{"formula": "ordered Hg0.125Zn0.875Se", "sg": "Pm, No. 6", "xc": "PBE", "mean distance from Se to its 4 nearest neighbours [Å]": 2.515}
{"formula": "MoPBr", "sg": "P63mc, No. 186", "case": "ultrathin sheet, 4 monolayers", "xc": "PBE+D3(BJ)", "remark": "doubtful", "work function [eV]": 3.45}
{"formula": "La2OS2", "sg": "Pnma, No. 62", "xc": "PBEsol", "formation energy [eV per atom]": -2.73}
{"formula": "TiPdSi2", "sg": "Pmn21", "case": "(100) surface, 9.8 Å film", "xc": "PBEsol", "work function [eV]": 4.37}
{"formula": "Fe2Co3Ni3", "sg": "Pmmm, No. 47", "xc": "EAM (force field)", "bulk modulus [GPa]": 161}
{"formula": "hexagonal Li3P", "sg": "P63/mmc", "case": "(11-20) surface, 6.3 Å film", "xc": "HSE06@PBE", "ionization energy [eV]": 4.54}
{"formula": "Cd4SSeTe2", "sg": "R3m", "case": "(11-20) surface, 11.0 Å film", "xc": "r2SCAN", "surface energy [J/m²]": 0.26}
{"formula": "Ca2N", "sg": "R-3m", "xc": "PBE", "lattice constant a [Å]": 3.612, "lattice constant c [Å]": 19.25, "density [g/cm³]": 2.157, "mean distance to the nearest neighbour [Å]": 2.433, "shortest distance between two atoms [Å]": 2.433, "expt.": "a = 3.62 Å"}
{"formula": "wurtzite MgTe", "sg": "P63mc", "case": "(11-20) surface, 6.8 Å film", "xc": "LDA", "ionization energy [eV]": 5.92}
{"formula": "ordered GaAs0.75P0.25", "sg": "P-43m, No. 215", "xc": "PBE+D3(BJ)", "highest zone-centre vibration of the computed cell [cm⁻¹]": 346.4, "energy of mixing from GaAs and GaP in the F-43m structure [meV/atom]": 5.434}
{"formula": "Ge5C3", "sg": "P-43m, No. 215", "xc": "PET-OMat-S (machine-learned potential)", "shear modulus (Hill average) [GPa]": 88.87, "Young's modulus (Hill average) [GPa]": 215.6, "highest zone-centre vibration of the computed cell [cm⁻¹]": 592.8, "energy of mixing from C and Ge in the Fd-3m structure [meV/atom]": 573.4, "Poisson's ratio (Hill average)": 0.213, "Vickers hardness (empirical estimate) [GPa]": 13.42}
{"formula": "Li2NbBiO6", "sg": "R3, No. 146", "case": "hafnium dopant on a niobium site, 1 in every 4 substituted", "xc": "WC", "net spin moment of the cell [μB]": 0.988, "largest spin moment on one atom [μB]": 0.115}